cubic FeTiTe (F$\bar{4}$3m) by DFT-r2SCAN -> volume 16.6 Å³ per atom
monoclinic CsCu$_{3}$TiSe$_{4}$ (P2$_{1}$/m) by DFT-r2SCAN -> volume 25.0 Å³ per atom
trigonal KBaGa (P$\bar{3}$m1) by DFT-r2SCAN -> volume 50.2 Å³ per atom
chalcopyrite AgInSe2 (I-42d), no spin by r²SCAN+rVV10 -> volume 27.6 Å³ per atom [experiment: AgInSe2 (I-42d): volume 27.00 Å³/atom (diffraction)]
RbAgHfTe3 (P21/m) by r²SCANh -> volume 32.9 Å³ per atom [experiment: volume 31.51 Å³/atom (diffraction)]
Ba2ZnS3 (Pnma) by DFT-r2SCAN -> volume 26.9 Å³ per atom [experiment: volume 26.74 Å³/atom (diffraction)]
tetragonal Cu$_{4}$Au$_{3}$Al (P4/mmm) by DFT-r2SCAN -> volume 14.2 Å³ per atom
HfWSi (P-62m) by DFT-r2SCAN -> volume 16.4 Å³ per atom